Computed values

Formula  Space group  Theory  Remark  ΔE<sub>f</sub> [eV atom⁻¹]  measured
Rb5PF2  P4/mmm  GGA-PBE  doubtful: it includes the strain energy of another functional's geometry  -1.33  -
Ge7C  P3m1  MS2  doubtful: it includes the strain energy of another functional's geometry  0.36  -
MnAg  Pm-3m  GGA-PBEsol  not the ground state  0.42  -
Y<sub>12</sub>Co<sub>6</sub>In  Im-3, cubic  GGA-PBE  -  -0.25  -
Co<sub>3</sub>Cu  C2/m, monoclinic  GGA-PBEsol  doubtful: it includes the strain energy of another functional's geometry  0.13  -
ordered PtS<sub>0.5</sub>Se<sub>0.5</sub>  P-6m2, hexagonal  r2SCAN+rVV10  -  -0.02  -
Cd4GeS3Te2  I4mm  MACE-MPA-0 (machine-learned potential)  -  -0.36  -
GaAlBAs<sub>3</sub>  P6<sub>3</sub>mc, hexagonal  optB88-vdW  doubtful: it includes the strain energy of another functional's geometry  0.14  -
GaGeSiO<sub>6</sub>  P2, monoclinic  GGA-PBEsol  doubtful: it includes the strain energy of another functional's geometry  -1.68  -
RuCu<sub>2</sub>Al  R-3m, rhombohedral  GGA-PBE  -  -0.15  -
ordered Ga<sub>0.5</sub>Al<sub>0.5</sub>As<sub>0.5</sub>Sb<sub>0.5</sub>  R3m, rhombohedral  PET-OMat-S+D3(BJ) (machine-learned potential)  -  -0.20  -
gamma TiAl  -  MACE-MPA-0 (machine-learned potential)  -  -0.42  formation enthalpy -72.7 kJ/mol
TaTe<sub>2</sub>  Pnma, orthorhombic  r2SCAN+D3(BJ)  -  -0.40  -
ordered Sn<sub>0.5</sub>Ge<sub>0.25</sub>Si<sub>0.25</sub>O<sub>2</sub>  I-4, tetragonal  vdW-DF-cx  doubtful: it includes the strain energy of another functional's geometry  -1.87  -
ordered Hf<sub>0.25</sub>Zr<sub>0.75</sub>N  P4/mmm, tetragonal  GGA-PBEsol  doubtful: it includes the strain energy of another functional's geometry  -1.96  -
ordered Ga<sub>0.75</sub>Al<sub>0.25</sub>N  R-3m, rhombohedral  MACE-MPA-0 (machine-learned potential)  -  -0.32  -